Computed values

| crystal | space group | functional | result | lab value |
|---|---|---|---|---|
| trigonal ordered Mg0.5Cd0.5S | P3m1 | DFT (PBEsol) | K0 60 GPa | - |
| rhombohedral LaAlO3 | R-3c | DFT (PBEsol) | lowest optical phonon frequency at Γ (imaginary shown as negative) 28.98 cm-1; κl,avg (300 K) 7.892 W/(m K); lattice thermal conductivity κ⊥ (normal to c) at 300 K 7.170 W/(m K); lattice thermal conductivity in the c direction at 300 K 9.338 W/(m K); lattice thermal conductivity (κxx + κyy + κzz)/3 at 300 K with one isotope per element 7.899 W/(m K) | thermal conductivity = 0.32 W/(cm K) (single crystal, substrate at superconducting YBCO bolometer operating temperature), thermal conductivity = 11.5 W/(m K) (295 K, dc heated bar), thermal conductivity = 9 W/(m K) (295 K) |